DFT results

* thorium ditelluride [No. 62]: SevenNet-0 (machine-learned potential) cell volume per atom 31.3 Å3/atom
* LiVO2 [No. 141], +2.4% uniaxial strain along [110]: MACE-MPA-0 (machine-learned potential) cell volume per atom 9.7 Å3/atom
* AlB6N7 [Fmm2]: PBE+D3(BJ) cell volume per atom 9.4 Å3/atom
* Ge3Si5 [Amm2], +1.5% biaxial strain in the (001) plane: GGA-PBEsol cell volume per atom 21.3 Å3/atom
* Ti3Ni3Ga2B [No. 38], +1% biaxial strain in the (001) plane: SevenNet-l3i5 (machine-learned potential) (remark: doubtful: it relaxed to a cell whose proportions differ from the given one's by over 8%) cell volume per atom 13.2 Å3/atom
* CaGa2 [No. 191]: GGA-PBEsol cell volume per atom 21.4 Å3/atom
* KLaZr2Se6 [P4/mmm]: GGA-PBEsol cell volume per atom 27.6 Å3/atom
* HfMoS3Te [No. 156]: r²SCAN+rVV10 cell volume per atom 21.4 Å3/atom
* ordered SnS1.5Se0.5 [No. 156]: optB88-vdW cell volume per atom 24.6 Å3/atom
* Cs4As3Cl3 [No. 8], +1% biaxial strain in the (001) plane: GGA-PBEsol cell volume per atom 40.8 Å3/atom
* Bi2RuTiO6 [No. 146]: GGA-PBEsol cell volume per atom 11.9 Å3/atom
* CuSbS2 [Pnma], +0.5% uniaxial strain along [001]: GGA-PBEsol cell volume per atom 20.0 Å3/atom; vs experimental value: unstrained CuSbS2 (Pnma): volume 20.69 Å³/atom (diffraction)
* Mg2TlInI8 [No. 65]: SevenNet-0 (machine-learned potential) cell volume per atom 42.0 Å3/atom
* Mg3CdHg2Te6 [No. 6]: GGA-PBE cell volume per atom 35.5 Å3/atom
* ZrNb2TaSi8 [No. 21]: PET-OMAD-S (machine-learned potential) cell volume per atom 14.8 Å3/atom
* Zr3Mo3C2N4 [No. 156]: r2SCAN meta-GGA cell volume per atom 11.4 Å3/atom